First-principles data

crystal & symmetry & system & functional & remark & result & experiment \\
\hline
ZrPdSi & P-62m & (10-10) surface, 5.7 Å film & GGA-PBEsol & - & E_surf 2.50 J/m2 & - \\
YRuZn2 & #139 & neutral ruthenium vacancy defect, supercell of 32 atoms & r2SCAN meta-GGA & - & average outward relaxation of the first-neighbor shell around the defect 0.034 Å; largest displacement magnitude among host-lattice atoms 0.073 Å & - \\
Mn5Si3-type Nb5Si3 & - & antimony replacing silicon, 1/12 substitution & HISS & - & near-Fermi-level density of states (DOS, window half-width ≈ 0.4 eV) 0.380 states/eV per atom & - \\
BaZrNb2O8 & #164 & - & r2SCAN meta-GGA & - & E_form -3.15 eV atom⁻¹ & - \\
(001)-oriented CaTiF6 surface & #225 & film thickness 8.2 Å & HSE06 hybrid DFT & - & mean NN distance 1.898 Å; film thickness t from the outermost nuclear positions 8.045 Å; minimum nearest-neighbour distance 1.756 Å & - \\
Th3P4-type Gd3S4 & - & - & HSE06 hybrid DFT & - & near-Fermi-level density of states (DOS, window half-width ≈ 0.4 eV) 0.369 states/eV per atom; degree of spin polarisation around EF 73.32 %; highest spin moment of any atom 7.111 μB & - \\
ordered In0.25Ga0.5Al0.25As & #82 & - & TM & doubtful: it includes the strain energy of another functional's geometry & E_form -0.29 eV atom⁻¹ & - \\
ThTlTe2Cl & #2 & bromine replacing chlorine, 1/6 substitution & GGA-PBEsol & - & calculated width of the largest electronic gap close to EF 1.283 eV; calculated occupied-unoccupied gap 1.283 eV & - \\
ordered Cd0.25Zn0.75Se0.5Te0.5 & #156 & antimony replacing tellurium (next to 3 Cd and 1 Zn), doped with 25% antimony & HSE06 hybrid DFT & - & calculated occupied-unoccupied gap 0.000 eV & - \\
(001)-oriented perovskite BaHfS3 surface & - & film thickness 13.8 Å & GGA-PBEsol & - & CBM depth below vacuum 4.61 eV & - \\
GaAl2N3 & #12 & neutral antisite gallium on the aluminum sublattice (site 2 of 2), supercell of 48 atoms & PBE0 & - & calculated width of the largest electronic gap close to EF 4.846 eV; calculated occupied-unoccupied gap 4.846 eV & GaAl2N3 (alloy, P63mc): band gap = 4.87 eV (film, optical transmittance and reflectance) \\
(001)-oriented W3GaAl3Ge2 surface & #5 & film thickness 6.7 Å & r²SCAN+SOC & doubtful: it includes the strain energy of another functional's geometry & E_surf 2.13 J/m2 & - \\